ordered PdGe0.5Si0.5 (space group Pmc21, #26)
functional: DFT (PBE)
remark: doubtful: it includes the strain energy of another functional's geometry
enthalpy of formation: -0.5 eV per atom

zinc-blende AlP (space group F-43m), -1.6% biaxial strain in the (001) plane
functional: GFN1-xTB (tight binding)
remark: without LO-TO splitting
maximum zone-center phonon frequency (no LO-TO splitting): 380 cm-1
expt.: unstrained AlP (F-43m): zone-centre TO phonon = 54.6 meV (300 K)

NbMnB4 (space group Pmmm)
functional: PET-OMat-S (machine-learned potential)
enthalpy of formation: -0.4 eV per atom

zirconium tungsten tantalum silicide (ZrW2TaSi4) (space group Pm, #6)
functional: SevenNet-l3i5 (machine-learned potential)
volume per atom: 15 Å3/atom

CuInGeSe4 (space group I-4, #82)
functional: AM05
volume per atom: 25 Å3/atom

TiSn2S4Se2 (space group P3m1)
functional: rev-vdW-DF2
enthalpy of formation: -0.7 eV per atom

monoclinic gallium(III) sulfide
functional: PBE+D3(BJ)
conduction-band effective mass: 0.24 m0

TaNbS5 (space group Pm)
functional: DFT (r2SCAN)
D(E) averaged from about 0.2 eV below to about 0.2 eV above E_F: 0.539 states/eV per atom

Pb2BrI3 (space group P3m1)
functional: BLYP+D3
wavenumber of the lowest-lying optical phonon at the Brillouin zone centre (negative if imaginary): 22.20 cm-1

iron palladium nitride (Fe3PdN) (space group Pm-3m, #221)
functional: DFT (PBEsol)
volume per atom: 11 Å3/atom

GaAlBi2 (space group P3m1), on the lattice of GaAlSb2
functional: DFT (r2SCAN)
mean nearest-neighbor separation: 2.663 Å
average nearest-neighbor distance at the 4-coordinate Bi site: 2.666 Å

Ti2MoN3 (space group P-3m1)
functional: DFT (PBEsol)
volume per atom: 9 Å3/atom

ordered PtGe0.5Si0.5 (space group Pmn21, #31), (010) biaxial strain, ε = +1%
functional: DFT (PBEsol)
calculated E_gap: 0.0 eV

W4Mo3 (space group Fmm2), -1.5% biaxial strain in the (001) plane
functional: EAM (force field)
E_strain: 12.06 meV atom⁻¹
mean biaxial stress (tension positive): -8.369 GPa

NaLiV2O4 (space group P-3m1)
functional: DFT (PBE)
Debye temperature (elastic): 791.8 K

ordered NbAs0.375P0.625 (space group Cm, #8)
functional: DFT (r2SCAN)
volume per atom: 17 Å3/atom

Fe2CoPt intermetallic (space group Pmm2, #25), (001) biaxial strain, ε = +1.6%
functional: DFT (PBE)
total magnetic moment per atom: 2.0 μB per atom

BN (space group P-6m2), started as WC type
functional: r2SCAN+rVV10
volume per atom: 6 Å3/atom
expt.: BN (F-43m): volume = 5.91 Å³/atom (diffraction)

ordered MgS0.5Te0.5 (space group P3m1, #156), under biaxial strain of +2% in the (0001) plane, other dimensions fixed
functional: DFT (PBEsol)
mean nearest-neighbor separation: 2.578 Å
shortest Te–X distance (X in the first shell): 2.742 Å
maximum first-shell bond length around tellurium: 2.842 Å

Gd2AsP5 (space group C2/m)
functional: PBE+U
total magnetic moment per atom: 1.8 μB per atom

ordered Na0.25Li1.75O (space group Cm, #8), (010) biaxial strain, ε = +0.5%
functional: DFT (PBE)
E_strain: 0.187 meV atom⁻¹
mean biaxial stress (tension positive): 0.640 GPa

GeBi2Te4, free-standing 2D crystal
functional: vdW-DF-cx
remark: doubtful
E_vac − E_VBM: 5.3 eV

Mn2FeNi intermetallic (space group P4/mmm, #123), under biaxial strain of -2.25% in the (100) plane, other dimensions fixed
functional: DFT (PBE)
D(E) averaged from about 0.2 eV below to about 0.2 eV above E_F: 1.047 states/eV per atom
⟨v_F⟩: 2.359 10⁵ m/s
near-E_F spin polarization: 20.34 %
largest atomic spin magnetic moment: 2.597 Bohr magnetons

calcium hafnium niobium oxide (Ca2HfNbO6) (space group P4/mmm, #123)
functional: LAK
D(E) averaged from about 0.2 eV below to about 0.2 eV above E_F: 0.240 states/eV per atom